DFT results

orthorhombic zirconium chromium nitride (ZrCr3N4) (Cmmm, orthorhombic) | PET-OMat-S (machine-learned potential) | ΔE_f: -0.77 eV per atom
orthorhombic GeSi3 (Fmm2, orthorhombic), -0.5% uniaxial strain along [001] | Tersoff (force field) (remark: without LO-TO splitting) | highest Γ-point phonon frequency: 551 1/cm; vs lab value: Si0.75Ge0.25 (diamond-type random alloy, Fd-3m): highest zone-centre phonon = 502 cm⁻¹ (film, 300 K, Raman scattering)
tetragonal hafnium titanium nitride (Hf3Ti5N8) (P4mm, tetragonal) | SevenNet-l3i5 (machine-learned potential) | isotropic shear modulus μ (Hill approximation): 125.0 GPa | Young's modulus E in the Hill approximation: 321.6 GPa | E − E(Pmmm ordering): -4.483 meV atom⁻¹ | VRH Poisson's ratio: 0.286 | longitudinal acoustic velocity (polycrystalline average): 6.914 km/s | transverse elastic wave velocity in the polycrystal: 3.786 km/s
MnFe4Pd2Ni3 (P4mm), +1.5% uniaxial strain along [100] | DFT-PBE | unit cell dimension c: 17.77 Å | theoretical density: 8.762 g/cc | mean nearest-neighbour distance: 2.560 Å | shortest Fe nearest-neighbour distance: 2.509 Å | longest Fe bond length in the first coordination shell: 2.690 Å | average lateral strain: -0.427 %